{"formula": "In2Ga3AlP6", "sg": "Cm", "xc": "DFT (PBEsol)", "lattice constant a [Å]": 14.66, "lattice constant b [Å]": 3.933, "lattice constant c [Å]": 9.422, "density [g/cm³]": 4.139, "mean distance to the nearest neighbour [Å]": 2.385, "β of the conventional cell [°]": 105.8}
{"formula": "YGaSc4N6", "sg": "P2/m", "case": "neutral Sc vacancy (site 2 of 2), 24-atom cell", "xc": "DFT (PBEsol)", "remark": "doubtful", "net spin moment of the cell [μB]": 0.928}
{"formula": "HfGeO4(100) surface", "sg": "No. 65", "case": "slab thickness = 6.5 Å", "xc": "DFT (PBEsol)", "ionization energy [eV]": 8.0}
{"formula": "IrCo", "sg": "No. 123", "xc": "DFT (PBEsol)", "net magnetic moment [μB/atom]": 0.5}
{"formula": "HfLi2F6(11-20) surface", "sg": "No. 162", "case": "slab thickness = 7.5 Å", "xc": "HSE06@PBE", "theoretical band gap [eV]": 6.8}
{"formula": "Ru5Rh", "sg": "Pmm2", "case": "Pt substituting for Ru (site 4 of 7), 10% Pt", "xc": "DFT (PBEsol)", "density of states within about 0.4 eV of the Fermi level [states/eV per atom]": 1.005}
{"formula": "InBr", "sg": "No. 63", "xc": "r2SCAN meta-GGA", "volume [Å³/atom]": 33, "measured": "volume 32.67 Å³/atom (diffraction)"}
{"formula": "ThCr2Si2-type Co2SrP2(101) surface", "sg": "No. 139", "case": "slab thickness = 3.5 Å", "xc": "DFT (PBEsol)", "surface energy [J/m2]": 1.4}